DFT results

| Compound | Symmetry | System | Theory | Remark | Energy of formation [eV per atom] | expt. |
|---|---|---|---|---|---|---|
| pyrite-type PdSe2 | - | - | LAK | doubtful: it includes the strain energy of another functional's geometry | -0.19 | - |
| NaMgF3 | Pnma | - | SevenNet-l3i5 (machine-learned potential) | - | -3.28 | formation enthalpy = -1716 kJ/mol (298 K) |
| HfZr2Sn3N8 | C2/m | - | PET-OMat-S (machine-learned potential) | - | -0.70 | - |
| PbGe3STe3 | Pm | - | PET-OMat-S (machine-learned potential) | doubtful: it includes the strain energy of another functional's geometry | -0.14 | - |
| Pt4Se5S3 | - | sheet | SevenNet-l3i5 (machine-learned potential) | - | -0.38 | - |
| Pb3ZrSn2O9 | Amm2 | - | PBE | doubtful: it includes the strain energy of another functional's geometry | -1.66 | - |
| tetragonal CsAuI3 perovskite | - | - | PBEsol | - | -0.91 | - |
| HfSTe | P63mc | - | PBE+D3(BJ) | - | -1.09 | - |
| Au2WS4 | P-42m | - | MACE-MPA-0+D3(BJ) (machine-learned potential) | - | -0.23 | - |
| ordered Sn0.75Ge0.25C | Pm | - | PBE | - | 0.75 | - |
| ordered AlAs0.75Sb0.25 | Pmm2 | - | r2SCAN | - | -0.51 | - |
| MgIn6HfO12 | C2 | - | MACE-MPA-0+D3(BJ) (machine-learned potential) | - | -2.00 | - |